DFT results

According to DFT (PBEsol), an In3As2Sb(100) slab (Imm2, #44) (8.9 Å thick film) has an ionization energy of 4.78 eV.

According to DFT (PBEsol), GeO2 (germanium dioxide) (P1, #1) has an average ε_∞ of 2.436 and a n_avg (long-wavelength limit, mean over directions) of 1.561. Experiment gives GeO2 (P42/mnm) an electronic permittivity of 4.1 (in the basal plane). Experiment gives GeO2 (quartz, P3121) a refractive index of 1.735.

At the DFT (PBE) level, a N-for-O substitution (N_O) (site 2 of 2) in ScInGa2O6 (R3, #146) (16.7% N doping) shows a total spin magnetic moment of the cell of 1 μB and a maximum local spin moment of 0.281 μB.

According to PBE0, a neutral Pb-site vacancy (V_Pb) (6-fold site) in Pb3ZrTi2O9 (Pm, #6) (30-atom supercell) has a calculated gap between the highest occupied and lowest unoccupied levels of 2.541 eV.

At the r²SCAN+rVV10 level, Nb2WMoS8 (Pmm2) shows a density of electronic states g(E) within roughly 0.4 eV on either side of the Fermi level of 0.367 states/eV per atom.

At the DFT (PBEsol) level, Ga5P2As3 (R3m) shows a cell parameter a of 3.939 angstrom, a c-axis length of 48.24 angstrom, a crystallographic density D_x of 4.883 g/cm3, a mean nearest-neighbour distance of 2.395 angstrom and a minimum distance between any two atoms of 2.355 angstrom.

At the DFT (PBEsol) level, a BeSnP2(110) slab (I-42d, #122) (3.8 Å thick film) shows a γ_surf of 0.83 J m-2.

At the PET-OMat-S (machine-learned potential) level, TaW2Mo2 (C2/m, #12) shows a Hill shear modulus of 107.2 GPa, a modulus of elasticity (Hill average) of 282.4 GPa, a Hill-averaged Poisson ratio of 0.317, a polycrystalline longitudinal sound velocity of 5.159 km s⁻¹, a shear sound speed (polycrystalline) of 2.671 km s⁻¹ and a Debye temperature from elastic wave velocities of 350.6 K.

At the DFT (PBEsol) level, the (11-20) surface of ZnZrO3 (R3c) (5.3 Å film) shows a mean nearest-neighbour distance of 1.948 angstrom, an extent of the slab's atomic coordinates along the surface normal of 4.599 angstrom and a minimum distance between any two atoms of 1.838 angstrom.

According to DFT (PBE), In3Te4 (R-3m, #166) has a density of electronic states g(E) within roughly 0.2 eV on either side of the Fermi level of 0.237 states/eV per atom.

According to DFT (PBE), monoclinic RbTaO3 (C2/m) has a calculated band gap E_g of 3.62 eV.

At the DFT (PBE) level, neutral interstitial O (O_i) in monoclinic sodium hydroxide (P21/m, #11) (24-atom supercell) shows a total spin magnetic moment of the cell of 2 μB and a maximum local spin moment of 0.905 μB.

At the DFT (PBE) level, a (100)-oriented film of Ni2MnGa (~8 Å thick ({110} of the parent tetragonal lattice), outermost Mn replaced by Re) shows a net magnetization of 0.60 μB per atom.

At the PBE+D3(BJ) level, TiVWMoS8 (Pmm2, #25) shows a mean separation ⟨d⟩ between titanium and its 6 closest neighbors of 2.413 angstrom.

At the DFT (PBE) level, BaMgSe2 (R-3m, #166) shows a cell parameter a of 4.313 angstrom and a c-axis length of 21.15 angstrom.

According to DFT (PBE), a Cu-for-Ni substitution (Cu_Ni) (next to 8 Co, 2 Mn and 2 Ni) in MnCo4Ni3 (P-4m2, #115) (8.33% Cu doping) has a density of electronic states g(E) within roughly 0.4 eV on either side of the Fermi level of 1.197 states/eV per atom, a DOS spin polarization near E_F of -42.19 %, a total spin magnetic moment of the cell of 45.19 μB and a maximum local spin moment of 3.075 μB.

At the vdW-DF level, NbWMo2Se8 (Pmm2, #25) shows a density of electronic states g(E) within roughly 0.4 eV on either side of the Fermi level of 0.284 states/eV per atom.

According to DFT (PBE), a neutral P-site vacancy (V_P) in Al4As2PSb (Pm, #6) (32-atom supercell) has a mean radial shift ⟨Δr⟩ of the defect's first neighbours (negative if inward) of -0.148 angstrom and a largest displacement of a host atom of 0.731 angstrom.

According to PBE+D3(BJ), a neutral W-on-Mo antisite (site 1 of 2) in NbWMo2S8 (P3m1) (36-atom cell) has a density of electronic states g(E) within roughly 0.4 eV on either side of the Fermi level of 0.188 states/eV per atom.

At the revTPSS level, a GeSi2N4(010) slab (P21/m, #11) (4.5 Å thick film) shows an E_vac − E_CBM of 5.07 eV.

According to SevenNet-0 (machine-learned potential), Ga3Al2As3Sb2 (I-4m2, #119) has an elastic stiffness coefficient c44 of 23.95 GPa, a Hill-averaged Poisson ratio of 0.323, an empirically predicted hardness H_V of 3.048 GPa, a polycrystalline longitudinal sound velocity of 4.073 km s⁻¹, a shear sound speed (polycrystalline) of 2.082 km s⁻¹ and a Debye temperature from elastic wave velocities of 234.1 K.

At the DFT (PBE) level, a two-dimensional (2D) nanosheet of Mo3TeSe5 shows a mean nearest-neighbour distance of 2.565 angstrom, a geometric thickness (center to center of the outermost atoms) of 3.559 angstrom, a cell parameter a of 5.813 angstrom, a mean separation ⟨d⟩ between tellurium and its 3 closest neighbors of 2.726 angstrom and a mean separation ⟨d⟩ between selenium and its 3 closest neighbors of 2.546 angstrom.

At the PET-OMAD-S (machine-learned potential) level, a (11-20)-oriented surface of MgSiN2 (magnesium silicon nitride) (P3m1, #156) (7.7 Å thick film) shows a γ_surf of 1.01 J m-2.

According to B3LYP, Na4ZnCdS4 (I222, #23) (remark: doubtful: it includes the strain energy of another functional's geometry) has a ΔE_mix vs. Ibam Na2ZnS2 and Ibam Na2CdS2 of 2.445 meV per atom.

According to DFT-LDA, WMoGe2Si2 (P4mm, #99) has a density of electronic states g(E) within roughly 0.2 eV on either side of the Fermi level of 0.163 states/eV per atom.

According to PBE+D4, a neutral As-site vacancy (V_As) (next to 4 Al) in GaAl4As5 (Imm2, #44) (30-atom supercell, referenced to the pure elements) (remark: doubtful: it includes the strain energy of another functional's geometry) has a ΔE_f of 4.08 eV.

At the PBE+D3(BJ) level, a B2Te5(100) slab (I4/m, #87) (8.0 Å thick film) shows an ionization energy of 4.85 eV.

At the AM05 level, a two-dimensional (2D) nanosheet of Zn2PbGeO4 (remark: doubtful) shows an E_vac − E_CBM of 1.90 eV.

According to DFT (PBE), neutral N on the C site (N_C) in Si2CN4 (Aea2, #41) (28-atom supercell, referenced to the pure elements) (remark: doubtful: it includes the strain energy of another functional's geometry) has a ΔE_f of 2.88 eV.

According to PET-OMAD-S (machine-learned potential), WPt3 (I4/mmm, #139) has a mean atomic volume of 15.0 Å^3/atom.

According to DFT (PBEsol), Na2CaOF2 (P4/mmm, #123) (ε_biaxial = +1%, strain plane (001) in the ordered-cell basis) has a cell parameter a of 4.693 angstrom and a c-axis length of 4.539 angstrom.

At the DFT (PBE) level, a GaInO3(0001) slab (R-3, #148) (18.8 Å thick film) shows a calculated minimum direct band gap of 1.781 eV. Experiment gives bulk GaInO3 (β-Ga2O3 type, C2/m) a band gap of 3.3 eV (approximate).